Calculated properties

r2SCAN+rVV10 run on trigonal elemental selenium finished: volume = 26.8 Å³/atom; vs experiment: volume 26.10 Å³/atom (diffraction)
DFT-LDA run on Sc3InN4 (Pm-3m), at 10 GPa finished: volume = 10.8 Å³/atom
DFT (PBEsol) run on SnSi4 (C2) finished: volume = 22.4 Å³/atom
DFT (PBEsol) run on FeCoPt (C2/m), +2% biaxial strain in the (100) plane finished: volume = 12.9 Å³/atom
GFN1-xTB (tight binding) run on WMo3S8 (P-6m2) (remark: doubtful: it relaxed to a cell whose proportions differ from the given one's by over 8%) finished: volume = 17.6 Å³/atom
PET-OMat-S (machine-learned potential) run on HgZn2In (F-43m) finished: volume = 22.3 Å³/atom
PET-OMat-S (machine-learned potential) run on Ge4Si (C2/m) finished: volume = 23.1 Å³/atom
DFT (PBEsol) run on Zr3Ge3N8 (P-6) finished: volume = 14.7 Å³/atom